DFT results

Formula & Space group & System & Method & Remark & Result & experiment \\
\hline
Cd$_{13}$Cs & #226 & - & r2SCAN & - & formation energy per atom -0.09 eV atom⁻¹ & - \\
SrNb2O6 & C2/m & - & r2SCAN & - & highest zone-centre vibrational wavenumber excluding the longitudinal-optical (LO) shift 858 cm⁻¹; position of the strongest Raman peak between 120 and 400 cm⁻¹ 134 cm⁻¹; differential Raman cross-section per unit volume of the most intense peak between 120 and 400 cm⁻¹ 227.6 10⁻⁹ per cm and steradian; total Raman efficiency S$_{tot}$ in the 120–400 cm⁻¹ window without LO lines 697.3 10⁻⁹ per cm and steradian; area fraction of the most intense Raman band in the 120–400 cm⁻¹ range among all bands above 50 cm⁻¹ (excluding longitudinal modes) 15 % & - \\
BBeLiN$_{2}$ & #25 & - & r2SCAN & - & D$_{calc}$ 1.86 g/cm^3; cohesive energy of the solid 5.23 eV atom⁻¹ & - \\
LiNaO$_{4}$Y$_{2}$ & #5 & - & r2SCAN & - & maximum electromechanical coupling coefficient k_t² 9.2 %; highest longitudinal piezoelectric charge constant 19.3 pC/N; largest e$_{33}$ over all crystal orientations 1.97 C/m²; largest transverse piezoelectric stress coefficient e$_{31}$,f of a film clamped in plane 2.56 C/m²; maximum longitudinal piezoelectric voltage coefficient 76.6 mV m/N; maximum energy harvesting figure of merit e$_{31}$,f²/ε 25.2 GPa & - \\
HfCuSiAs & P4/nmm & - & r2SCAN & - & spin polarization of the current (negative for minority spin) 0.0 % & - \\
ordered Mg$_{0.5}$Zn$_{0.5}$Te & #216 & - & r2SCAN & - & electron density-of-states effective mass 0.147 m₀; lightest principal electron mass 0.154 m₀; largest principal value of the conduction-band effective mass tensor 0.154 m₀; CB to CB+1 separation ΔE at the CBM k-point 0.69 eV; hole DOS mass 2.304 m₀; effective hole mass m$_{h}$* along the direction of smallest mass 0.716 m₀ & - \\
Sm2VO4(PO4) & Pc & - & r2SCAN & 4f moments left out & net spin moment 0.00 μB/atom & - \\
wurtzite-stannite Cu$_{2}$HgS$_{4}$Si & - & - & a calculation of effective masses (r2SCAN on HSE06's structure, without spin-orbit coupling) & - & effective hole mass m$_{h}$* along the direction of smallest mass 0.61 m₀; hole effective mass in the heaviest direction 2.82 m₀; vertical energy spacing from the valence band edge to the next band below 0.11 eV; smallest vertical gap to the next band up among states near the conduction band edge 0.50 eV; minimum splitting between the top two valence bands near the VBM 0.05 eV; mean m* of the heavier charge carrier (r²SCAN) 1.21 m₀ & - \\
rock-salt LaSb & Fm-3m & - & PBEsol, Reuss's bound at 300 K & - & Reuss-averaged bulk modulus at 300 K (PBEsol) 55 GPa & bulk modulus = 71.5 GPa (powder, high-pressure X-ray diffraction) \\
Li$_{4}$Na$_{5}$S$_{12}$Ta$_{3}$ & #121 & - & r2SCAN & - & modulus of rigidity 7.6 GPa; Young's modulus (Y) 21 GPa & - \\
BaMg2Pt2 & I4/mmm & - & PBE & - & D$_{calc}$ 8.24 g/cm^3; decomposition energy ΔE$_{d}$ (compound minus competing phases) -15 meV atom⁻¹; cohesive energy of the solid 3.96 eV atom⁻¹; density of states at the Fermi energy 0.38 per eV per atom & - \\
B3AsS6 & Pa-3 & - & r2SCAN & - & D$_{calc}$ 1.97 g/cm^3; cohesive energy of the solid 4.36 eV atom⁻¹ & - \\
In$_{2}$N$_{4}$SnZn & #82 & - & r2SCAN & - & volume per atom 14.5 Å^3/atom & - \\
CaLuON & P4/mmm & - & HSE06 & - & volume per atom 13.6 Å^3/atom & - \\
B$_{3}$Li$_{3}$O$_{8}$Si & #3 & - & HSE06 & - & theoretical energy band gap 8.36 eV & - \\
BiCs$_{2}$Hg$_{2}$Sb & #44 & - & r2SCAN+rVV10 & - & formation energy per atom -0.44 eV atom⁻¹ & - \\
AsLiSe$_{2}$Zn$_{3}$ & #44 & - & r2SCAN & - & conduction-band effective mass 0.12 m₀ & - \\
B$_{4}$CScTi$_{2}$ & #166 & - & r2SCAN & - & volume per atom 9.5 Å^3/atom & - \\
H$_{2}$KO$_{4}$P & #43 & gap: G0W0 & the Bethe-Salpeter equation (on r2SCAN's bands, from G0W0's gap) & - & theoretical first bright exciton energy (based on the G0W0 gap) 8.24 eV & - \\
IrPtRh & #62 & - & r2SCAN & - & formation energy per atom 0.01 eV atom⁻¹ & - \\
Co3RhN & Pm-3m & - & r2SCAN & - & D$_{calc}$ 9.16 g/cm^3; decomposition energy ΔE$_{d}$ (compound minus competing phases) 69 meV atom⁻¹; cohesive energy of the solid 4.82 eV atom⁻¹; density of states at the Fermi energy 0.95 per eV per atom & - \\
BrHIRb & #46 & - & HSE06 & - & theoretical energy band gap 4.92 eV & - \\
H$_{3}$NaO$_{3}$Zn & #106 & - & G0W0 from r2SCAN & - & lowest direct QP gap from one-shot GW starting from r2SCAN 6.76 eV; lowest direct bandgap relative to the fundamental bandgap (one-shot GW from r2SCAN) 0.06 eV & - \\
Ga$_{4}$Pt & #229 & - & r2SCAN & - & D$_{calc}$ 8.03 g/cm^3; density of states at the Fermi energy 0.431 per eV per atom & - \\